DFT results

| formula | symmetry | system | experimental value | theory | remark | theoretical Eg [eV] |
|---|---|---|---|---|---|---|
| α-Si3N4 | - | - | optical gap = 5.6 eV (powder, diffuse reflectance edge) | HSE06@PBE | - | 6.2 |
| FeCoB | Fmmm, orthorhombic | - | - | revPBE | - | 0.0 |
| ε-FeSi | P213, cubic | - | band gap = 0.04 eV (approximate, correlated semiconductor, low-temperature gap) | DFT-PBE | - | 0.1 |
| rock-salt ZnO | Fm-3m | - | ZnO (P63mc): band gap = 3.37 eV (300 K) | DFT-PBEsol | doubtful | 0.8 |
| NaAsF6 | Fm-3m, cubic | - | - | PBE0@PBE | - | 8.5 |
| CdGe2SiTe5 | P3m1, trigonal | -1.6% biaxial strain parallel to (0001) | - | DFT-PBE | - | 0.0 |
| MgCd4O5 | I-4 | - | - | DFT-PBE | - | 0.3 |
| CoPd | Pmmn | -0.75% biaxial strain in the (010) plane | unstrained Pd0.5Co0.5 (alloy): band gap = 0 eV (metallic, no gap) | DFT-PBEsol | - | 0.0 |
| Pd3Zn3SnGe | Pm, monoclinic | under biaxial strain of +3.6% in the (001) plane, other dimensions fixed | - | DFT-PBE | - | 0.0 |
| NaBrF2 | R-3m, rhombohedral | constrained to the NaIF2 lattice | - | HSE06@PBE | - | 4.4 |
| MnFePd3Ni3 | P-4m2, tetragonal | - | - | TPSS | - | 0.0 |
| Ti4GaC2Bi | P-6m2, hexagonal | - | - | RPBE | - | 0.0 |